First-principles data

Q: What does DFT-PBEsol give for lime (CaO) (uniaxially strained by +3% along [001])?
A: The volume is 13.8 Å³/atom.
When unstrained CaO (Fm-3m) is measured, the volume is 13.92 Å³/atom (298 K, diffraction).